Calculated properties

- orthorhombic Al2Ga3In3P8 (space group Pmm2), silicon on the phosphorus site (Si(P)) (next to 1 Al, 1 Ga and 2 In), 1 out of 16: r²SCAN cell length a 3.946 Å, b-axis length 7.953 Å, unit-cell parameter c 11.42 Å, mean dopant-site bond length (CN = 4) 2.487 Å, relative change in volume per atom 0.523 %
- rhombohedral ZnY8As3Te4 (space group R-3m), aluminum on the arsenic site (Al(As)), 1 out of 6: BEEF-vdW electronic density of states near the Fermi level (within about 0.4 eV) 0.475 states/eV per atom
- Mg2CdZnS4 (space group I-42m), Cu substituting for Cd, 1 in 4: N12 (remark: doubtful: it includes the strain energy of another functional's geometry) energy of substitution 1.80 eV
- Li2In2STe3 (space group C2), Sb substituting for Te (site 1 of 2), 1 in 12: r²SCAN energy of substitution 1.57 eV
- MgZrAu6 (space group C2/m), Ti substituting for Zr, 1 in 4: optPBE-vdW electronic density of states near the Fermi level (within about 0.4 eV) 0.422 states/eV per atom
- tetragonal Al9CuAgPt (space group P4mm), gallium on the aluminum site (Ga(Al)) (site 9 of 9), 1 out of 36: r2SCAN+rVV10 energy of substitution 0.10 eV
- orthorhombic Zn3MgCu4Au (space group Fmm2): HSE atomic volume 14.1 Å³/atom
- YAuIn (space group P31m), neutral Y-on-In antisite, 27-atom cell: TASK electronic density of states near the Fermi level (within about 0.4 eV) 0.364 states/eV per atom
- monoclinic Hf3S2SeTe3 (space group Cm), scandium on the hafnium site (Sc(Hf)) (next to 2 S, 1 Se and 3 Te), 1 out of 9: HSE06+D3(BJ) electronic density of states near the Fermi level (within about 0.4 eV) 0.121 states/eV per atom
- tetragonal AlMg2NaS4 (space group I-42m): GGA-PBEsol formation energy from the elements -1.30 eV atom⁻¹
- monoclinic TiMn2S4 (space group C2/m): GGA-PBEsol net magnetization 0.80 μB per atom
- tetragonal Sr4SbP2 (space group I-42d), neutral phosphorus vacancy (V(P)), 28-atom supercell: r2SCAN+D3(BJ)-ATM electronic density of states near the Fermi level (within about 0.4 eV) 0.451 states/eV per atom
- cubic GaFe6Ge (space group Fm-3m): PBEsol+DMFT largest screened d-shell local moment in the paramagnetic phase 1.741 μ_B, largest instantaneous d-shell magnetic moment 2.306 μ_B
- monoclinic GaTe, nanosheet, 2 ML: PBE0@PBE computed band-gap energy 2.61 eV [experiment: GaTe (C2/m): band gap 1.67 eV (nanostructure, 4 layers, room-temperature photoluminescence peak)]
- monoclinic Sn3Ge5Si4 (space group Cm): HISS computed maximum bandgap in the neighbourhood of the Fermi energy 0.508 eV, computed E_gap (HOMO-LUMO) 0.508 eV
- monoclinic CuNiZr2 (space group P21/m), (010) facet, slab thickness = 8.3 Å: HSE (remark: doubtful: it includes the strain energy of another functional's geometry) surface energy 1.93 J/m2